| compound | symmetry | system | method | remark | E<sub>form</sub> [eV/atom] | experiment |
|---|---|---|---|---|---|---|
| orthorhombic Mo<sub>3</sub>Ga | Cmmm, No. 65 | - | revPBE | doubtful: it includes the strain energy of another functional's geometry | 0.0 | Mo3Ga (Pm-3n): formation enthalpy = -66.4 kJ/mol (powder, high-temperature direct synthesis calorimetry) |
| cubic La<sub>3</sub>Mg | Pm-3m, No. 221 | - | MACE-MPA-0 (machine-learned potential) | - | 0.0 | - |
| monoclinic BiSb<sub>3</sub>SeTe<sub>5</sub> | Cm, No. 8 | - | r2SCAN+rVV10 | doubtful: it includes the strain energy of another functional's geometry | -0.2 | - |
| tetragonal MnFePd<sub>3</sub>Ni<sub>3</sub> | P4mm, No. 99 | - | MACE-MPA-0 (machine-learned potential) | - | -0.1 | - |
| trigonal ordered MoSe<sub>0.5</sub>Te<sub>1.5</sub> | P3m1, No. 156 | - | DFT (PBEsol) | doubtful: it includes the strain energy of another functional's geometry | -0.4 | - |
| rhombohedral Hf<sub>3</sub>N<sub>2</sub> | R3m, No. 160 | - | PET-OMat-S (machine-learned potential) | - | -1.4 | - |
| MnFe2 | C2/m | - | PET-OMat-S (machine-learned potential) | doubtful | 0.1 | - |
| monoclinic scandium orthoniobate | P2<sub>1</sub>, No. 4 | - | MACE-MPA-0 (machine-learned potential) | - | -3.1 | - |
| rhombohedral Ga<sub>3</sub>Al<sub>4</sub>P<sub>7</sub> | R3m, No. 160 | ordering with R3m symmetry, 43% of pairs unlike | DFT (PBEsol) | - | -0.5 | - |
| orthorhombic ordered Sr<sub>0.5</sub>Ca<sub>0.5</sub>ZrO<sub>3</sub> | Imm2, No. 44 | - | DFT (PBE) | - | -3.3 | - |
| δ-AuSn | - | - | MS2 | doubtful: it includes the strain energy of another functional's geometry | -0.2 | formation enthalpy = -31 kJ/mol, or -0.16 eV/atom (nickel arsenide structure) |
| trigonal NbMoN<sub>2</sub> | P-3m1, No. 164 | - | DFT (PBE) | - | -0.7 | - |